First-principles data

formula, symmetry, case, method, remark, result, experiment
Ga2ZnZr, "P4/mmm, #123", P = 1.5 GPa, SevenNet-0 (machine-learned potential), -, lowest zone-center optical phonon frequency (negative if imaginary) 109.8 cm^-1, -
cubic Li3Sb, -, -, r2SCAN meta-GGA, -, volume 17.4 Å³ per atom, volume = 17.75 Å³/atom (diffraction)
PtRbO6I, "P312, #149", in the unit cell of KPtO6I, DFT (PBEsol), -, lowest zone-center optical phonon frequency (negative if imaginary) 89.23 cm^-1; mean clamped-ion dielectric constant 4.322; polarization-averaged long-wavelength refractive index 2.079; refractive index difference ne − no -0.619, -
InS, R-3m, "-3% biaxial strain in the (0001) plane, other dimensions held", rev-vdW-DF2, without LO-TO splitting, highest-frequency Γ mode without LO–TO splitting 304 cm^-1, "unstrained InS (Pnnm): highest zone-centre phonon = 317.6 cm⁻¹ (single crystal, 300 K, Raman scattering)"
MoNbS3Se, "P3m1, #156", uniaxial strain ε = +0.75% along [11-20], r2SCAN+D3(BJ), without LO-TO splitting, highest-frequency Γ mode without LO–TO splitting 425 cm^-1, -
W2VHf, "Cmmm, #65", -, DFT (PBEsol), -, B0 220 GPa, -
Sn7Ge3PbSi, "P3m1, #156", -, DFT (PBEsol), without LO-TO splitting, highest-frequency Γ mode without LO–TO splitting 302 cm^-1, -
PtMgCaGe2, "I-4m2, #119", -, PET-OMat-S (machine-learned potential), -, C44 40.68 GPa; Poisson's ratio (Voigt–Reuss–Hill average) 0.293; aggregate compressional wave velocity VP 4.224 km s⁻¹; S-wave velocity of the polycrystalline material 2.284 km s⁻¹; Debye temperature from elastic constants 280.3 K, -
SrMgC2O6, R-3, -, HSEsol, -, calculated VBM–CBM gap 7.00 eV, -
AlBNP, "Pmm2, #25", (010)-plane biaxial strain: -3%, DFT (PBEsol), doubtful, total energy per atom referenced to zero strain 10.26 meV/atom, -
Hg2BC2, "I4/mmm, #139", -, optB86b-vdW, -, density of states within about 0.2 eV of the Fermi energy 0.237 states/eV per atom, -
ScCuS2, "I-42d, #122", "[001], [110] shear strain component = +1.12%", DD-PBE0, -, calculated Eg^dir 2.288 eV, unstrained ScCuS2 (P3m1): smallest direct gap = 2.3 eV (optical absorption)